Calculated properties

| Formula | Space group | Case | measured | Method | Remark | Result |
|---|---|---|---|---|---|---|
| Ti3Zr2N5 | C2/m, monoclinic | (001) in-plane biaxial strain of -0.75% | - | PET-OMAD-S (machine-learned potential) | - | volume per atom 10.2 A^3/atom |
| Sn2Zn3Ag3 | Pm, monoclinic | - | - | MACE-MPA-0 (machine-learned potential) | - | lowest zone-center optical phonon frequency (negative if imaginary) 35.02 cm-1 |
| AsNbSe2Te2 | P-6m2, hexagonal | - | - | PBE+D3(BJ) | - | density of states N(E) averaged over approximately EF ± 0.2 eV 0.712 states/eV per atom |
| Ag2MnSn | Fm-3m | on the lattice of Ni2MnSn | - | TPSS | - | density of states N(E) averaged over approximately EF ± 0.2 eV 0.393 states/eV per atom; average Fermi velocity 6.278 10⁵ m/s; spin polarization P close to the Fermi level -36.20 %; highest spin moment of any atom 3.407 Bohr magnetons |
| CoFePb2O6 | Fm-3m, cubic | at 4 GPa | - | DFT-LDA | - | lattice parameter a 7.459 Å; density ρ 10.01 g/cm3; mean nearest-neighbour distance 2.019 Å; min. O–1NN distance 1.864 Å; distance from O to its farthest first-shell neighbor 1.866 Å; volumetric change -1.986 % |
| RuCoAl | I4mm | - | - | LAK | - | net magnetization 0.92 μB per atom |
| W | Im-3m | - | bulk modulus = 311 GPa (bcc, single crystal, 300 K, adiabatic) | DFT-LDA | - | bulk modulus B0 338 GPa |
| TaSi3C4 | P3m1 | - | - | GFN1-xTB (tight binding) | - | volume per atom 11.9 A^3/atom |
| KLiTa2O6 | Pmm2 | - | - | GGA-PBE | doubtful | hole eff. mass (directional harmonic avg.) 1.691 mₑ |
| SnVS2Se2 | P3m1, trigonal | (0001) in-plane biaxial strain of +0.8% | - | PBE+D3(BJ) | - | density of states N(E) averaged over approximately EF ± 0.2 eV 0.426 states/eV per atom; spin polarization P close to the Fermi level 76.68 %; highest spin moment of any atom 1.197 Bohr magnetons; strain-induced change in total energy 1.096 meV/atom; average in-plane stress (tensile positive) 0.951 GPa |
| SnZrBa2O6 | P4/mmm, tetragonal | - | BaZr0.5Sn0.5O3 (alloy, Pm-3m): band gap = 4.2 eV (UV-vis diffuse reflectance at room temperature) | HSE06@PBE | - | calculated Eg 3.61 eV |
| PtCo3GeSi3 | R3, rhombohedral | (0001) in-plane biaxial strain of -2.4% | - | GGA-PBE | - | lattice parameter a 6.307 Å; unit cell dimension c 8.286 Å; density ρ 9.227 g/cm3; mean nearest-neighbour distance 2.362 Å; min. Co–1NN distance 2.343 Å; distance from Co to its farthest first-shell neighbor 2.923 Å |
| CdK4P2 | R-3m, rhombohedral | under uniaxial strain of +1.6% in the [11-20] direction | - | r2SCAN meta-GGA | doubtful | static dielectric constant ε0 7.9 |
| CsGeBrI2 | P4/mmm, tetragonal | - | - | r2SCAN meta-GGA | - | lattice parameter a 5.981 Å; unit cell dimension c 5.520 Å; density ρ 4.535 g/cm3; mean nearest-neighbour distance 3.114 Å |
| GaLuO3 | P6_3/mmc, hexagonal | (11-20) plane strained biaxially by -2.4%, remaining dimensions unchanged | - | HSE06@PBE | - | calculated smallest direct gap 4.904 eV |
| Zn3CdS3Se | P3m1, trigonal | - | - | GGA-PBEsol | - | lowest zone-center optical phonon frequency (negative if imaginary) 35.39 cm-1; mean high-frequency relative permittivity 6.459; direction-averaged n(0) 2.542 |
| TaLaSr2O6 | P4/mmm, tetragonal | - | - | GGA-PBE | - | density ρ 5.961 g/cm3; mean nearest-neighbour distance 2.264 Å; lattice parameter a 4.347 Å; unit cell dimension c 8.714 Å; average La-site bond length (6 nearest neighbors) 2.263 Å |
| Sn2SH2 | C2/m | - | - | rev-vdW-DF2 | - | density ρ 4.776 g/cm3; mean nearest-neighbour distance 2.107 Å; lattice parameter a 9.114 Å; cell parameter along the b axis 7.482 Å; unit cell dimension c 5.547 Å; interaxial angle β in the conventional cell 93.45 ° |
| YAlInN3 | P3m1 | - | - | GGA-PBEsol | without LO-TO splitting | ω_max(Γ) 627 cm-1 |
| CrSBr | Pmmn | at 6 GPa | CrSBr (Pmmn): a = 3.503, b = 4.763, c = 7.963 Å (single crystal, 294 K, single-crystal X-ray diffraction, on the paper's own axes); CrSBr (Pmmn) at ambient pressure: density = 4.099 g/cm³ (single crystal, 294 K, X-ray density, single-crystal X-ray diffraction) | rev-vdW-DF2 | - | lattice parameter a 3.459 Å; cell parameter along the b axis 4.659 Å; unit cell dimension c 7.112 Å; density ρ 4.752 g/cm3; mean nearest-neighbour distance 2.388 Å; min. Cr–1NN distance 2.354 Å |
| InAgTe2 | P4/mmm, tetragonal | - | InAgTe2 (I-42d): volume = 33.02 Å³/atom (diffraction) | PET-MAD-S 1.6 (machine-learned potential) | - | volume per atom 27.3 A^3/atom |
| NbTaO5 | Cmcm, orthorhombic | at 4 GPa | - | GGA-PBE | - | distance from Ta to its farthest first-shell neighbor 1.958 Å; volumetric change -4.377 % |
| SnSi7 | I-42m, tetragonal | using the GeSi7 cell parameters | - | GGA-PBEsol | - | elastic constant C33 160.3 GPa; elastic constant C44 66.93 GPa; Poisson's ratio (Voigt–Reuss–Hill average) 0.282; longitudinal acoustic velocity (polycrystalline average) 7.485 km s⁻¹; polycrystalline transverse sound velocity 4.127 km s⁻¹; Debye temperature from elastic constants 501.5 K |
| BiSbTe3 | R3m, rhombohedral | - | - | PBEsol+D3(BJ) | doubtful: the gap is so narrow that the bands may be crossed or inverted | calculated Eg 0.06 eV |